Formula	Space group	Case	Method	Remark	Average volume per atom [Å³/atom]	measured
Al2Te5	Cmc2_1	-	BEEF-vdW	-	36.1	-
Zr2IrNi3	R-3m	-	r2SCAN meta-GGA	-	14.5	-
K4CdP2	R-3m	-	PBEsol+D3	-	33.9	-
SrAgIn	Imm2	-2.25% biaxial strain in the (001) plane	r2SCAN meta-GGA	-	27.0	-
SAt	P-1	-	r2SCAN+D3(BJ)	-	38.2	-
Ba3B2Sn3O12	P-62m	-	r2SCAN meta-GGA	-	13.9	-
TiNbPt6	P4/mmm	-	r2SCAN meta-GGA	-	15.4	-
dreyerite (bismuth vanadate)	-	biaxially strained by +1.6% in the (001) plane	DFT (PBEsol)	-	14.6	unstrained BiVO4 (I41/amd): volume 14.63 Å³/atom (diffraction)
Lu2Y2GaN5	R-3m	-	optB88-vdW	doubtful: the cell isn't fully relaxed	13.2	-
NiSiO3	R-3	-	HSE06 hybrid DFT	-	8.7	-
La2CuOsSi6	Amm2	-	HSE06 hybrid DFT	-	17.9	-
MgAu2ZnAl	P3m1	-	r2SCAN-L	-	18.2	-